Computed values

Crystal & Symmetry & Functional & Atomic volume [A^3/atom] & experiment \\
\hline
Ba$_{2}$BiPZn & Ima2, No. 46 & PET-OMat-S (machine-learned potential) & 34.1 & - \\
hexagonal zinc sulphide & - & PET-OMAD-S (machine-learned potential) & 19.2 & volume 19.81 Å³/atom (diffraction) \\
Cd$_{2}$MgTe$_{4}$Zn & Amm2, No. 38 & DFT-PBE & 34.0 & - \\
As$_{8}$Ga$_{5}$In$_{3}$ & Cm, No. 8 & DFT (LDA) & 24.2 & - \\
Al$_{2}$AsGa$_{2}$P$_{3}$ & Amm2, No. 38 & GFN1-xTB (tight binding) & 22.0 & - \\
3R-tungsten disulfide & - & PET-OMAD-S+D3(BJ) (machine-learned potential) & 16.5 & volume 17.74 Å³/atom (diffraction) \\
Cd$_{6}$S$_{5}$Se & Cm, No. 8 & DFT-PBEsol & 25.2 & - \\
Ir$_{2}$Si$_{2}$TaZr & Pmn2$_{1}$, No. 31 & MACE-MPA-0 (machine-learned potential) & 15.5 & - \\
Al$_{2}$Co$_{3}$Fe & P$\bar{3}$m1, No. 164 & DFT-PBE & 11.6 & - \\
CdMgO$_{5}$Zn$_{3}$ & Cm, No. 8 & PBE+D3(BJ) & 13.0 & - \\
BInNSb & R3m, No. 160 & DFT (r2SCAN) & 17.3 & - \\
hafnium silicate (HfSiO$_{4}$) & Fmmm, No. 69 & SevenNet-0 (machine-learned potential) & 24.0 & HfSiO4 (I41/amd): volume 10.73 Å³/atom (diffraction) \\
GeInO$_{7}$SiY & P1, No. 1 & MACE-MPA-0 (machine-learned potential) & 13.4 & - \\
antiperovskite Ca$_{3}$GeN & - & DFT (r2SCAN) & 22.0 & volume 21.53 Å³/atom (diffraction) \\
AlLuN$_{3}$Sc & Imm2, No. 44 & DFT (r2SCAN) & 11.2 & - \\
Ag$_{4}$B$_{3}$C & P$\bar{6}$m2, No. 187 & DFT-PBEsol & 12.4 & - \\
AlB2-type titanium diboride & - & DFT-PBE & 8.6 & volume 8.55 Å³/atom (diffraction) \\
beta-tin silicon & I4$_{1}$/amd, No. 141 & SCC-DFTB (tight binding) & 16.6 & Si (Fd-3m): volume 20.02 Å³/atom (diffraction) \\
BiTl2AsCl8 & Immm, orthorhombic & SevenNet-l3i5 (machine-learned potential) & 34.9 & - \\
CuPt-type AlInP$_{2}$ & - & DFT-PBE & 23.5 & - \\
Cd5S3SeTe & R3m & DFT (r2SCAN) & 27.9 & - \\
HfO$_{16}$Si$_{4}$Sn$_{2}$Zr & P$\bar{4}$m2, No. 115 & DFT-PBE & 11.1 & - \\
Cl$_{2}$CsIPb & P4/mmm, No. 123 & DFT-PBE & 42.6 & - \\
CoNiSi$_{2}$ & Pmn2$_{1}$, No. 31 & MACE-MPA-0 (machine-learned potential) & 11.8 & - \\
NiPt$_{4}$Y & Cmmm, No. 65 & DFT-PBEsol & 16.7 & - \\
hcp silver & - & SevenNet-0 (machine-learned potential) & 18.1 & volume 17.81 Å³/atom (diffraction) \\
hafnium monosilicide (HfSi) & P6$_{3}$/mmc, No. 194 & DFT-PBEsol & 19.6 & HfSi (Pnma): volume 16.97 Å³/atom (diffraction) \\
Al$_{8}$CoFe$_{4}$Ni$_{3}$ & Pm$\bar{3}$m, No. 221 & EAM (force field) & 13.3 & - \\
Al$_{2}$As$_{3}$In$_{8}$P$_{6}$Sb & Pm, No. 6 & DFT (LDA) & 25.5 & - \\
AlO$_{4}$ScZn & R3m, No. 160 & SevenNet-l3i5 (machine-learned potential) & 11.1 & - \\
BrCl$_{5}$Cs$_{2}$Te & I4mm, No. 107 & DFT-PBEsol & 32.3 & - \\
PtS$_{4}$Sn & P2/m, No. 10 & rev-vdW-DF2 & 20.9 & - \\